## ZrHfCN (space group I-4m2)
DFT-PBEsol results
density: 10.21 g/cm^3
average nearest-neighbor distance ⟨dNN⟩: 2.283 Å
a-axis lattice constant: 4.576 Å
c-axis lattice parameter: 9.190 Å
N–neighbour distance averaged over the 6 closest atoms: 2.297 Å
C–neighbour distance averaged over the 6 closest atoms: 2.286 Å

## Y2TaSbO8 (space group P2, monoclinic)
DFT-PBE results
density: 6.609 g/cm^3
average nearest-neighbor distance ⟨dNN⟩: 2.004 Å
a-axis lattice constant: 5.154 Å
cell length b: 5.593 Å
c-axis lattice parameter: 5.338 Å
β (conventional cell): 96.47 deg

## TiNi (space group P4/mmm, tetragonal)
DFT-PBE results
density: 6.503 g/cm^3
average nearest-neighbor distance ⟨dNN⟩: 2.606 Å
Ti–neighbour distance averaged over the 12 closest atoms: 2.733 Å
Ni–neighbour distance averaged over the 12 closest atoms: 2.733 Å
observed: TiNi (phase not stated): density = 6450 kg/m³

## FeSO4F (space group C2/c, monoclinic)
DFT-PBEsol results
remark: not the ground state
density: 3.363 g/cm^3
average nearest-neighbor distance ⟨dNN⟩: 1.615 Å
a-axis lattice constant: 7.355 Å
c-axis lattice parameter: 7.371 Å
β (conventional cell): 119.6 deg
S–neighbour distance averaged over the 4 closest atoms: 1.483 Å
observed: a = 7.365, b = 7.09, c = 7.368 Å (2 K, neutron powder diffraction, on the paper's own axes)